According to PBE, AuCu9Ga2 (space group P3m1) has an E_f of 0.0 eV/atom. At the PBEsol level, Mg10CdPb (space group P-62m) shows an E_f of 0.0 eV/atom. According to PBEsol, WCoAl2 (space group P4/mmm) has an E_f of -0.3 eV/atom. According to PBEsol, RuCrCN (space group P63mc) has an E_f of 0.1 eV/atom. According to r²SCAN+rVV10, Mg2ZrTiO6 (space group P4/mmm) has an E_f of -2.8 eV/atom. According to PBE, TaVS5 (space group I4mm) has an E_f of -0.4 eV/atom. At the SevenNet-l3i5 (machine-learned potential) level, Y2AlN3 (space group R3) shows an E_f of -1.4 eV/atom. At the r2SCAN level, Ta3Pt3Ge2Si (space group P-6) (remark: doubtful: it includes the strain energy of another functional's geometry) shows an E_f of -0.5 eV/atom. According to RPBE, IrCu (space group R-3m) (initial symmetry C2/m) has an E_f of 0.1 eV/atom. According to PBE, LiTaO3 (space group Cmcm) (remark: doubtful: it includes the strain energy of another functional's geometry) has an E_f of -2.5 eV/atom. In the lab, LiTaO3 (rhombohedral, R3c) shows a formation enthalpy of -1416 kJ/mol (powder, 298 K, oxide melt solution calorimetry with thermochemical cycle). At the PBE level, AgCu2Al (space group F-43m) shows an E_f of -0.1 eV/atom. At the PET-OMat-S (machine-learned potential) level, Au2SiS3 (space group Cc) shows an E_f of -0.3 eV/atom. At the r2SCAN level, N-phase NaNbO3 shows an E_f of -2.7 eV/atom. Experimentally, NaNbO3 (Pbcm) has a formation enthalpy of -1315.9 kJ/mol (298 K). According to PBE, Si5GeN8 (space group Pm) has an E_f of -0.9 eV/atom. At the PBEsol level, CrWN2 (space group Cm) shows an E_f of -0.2 eV/atom. According to PBE+D3(BJ), TiMo3S8 (space group Imm2) has an E_f of -1.0 eV/atom.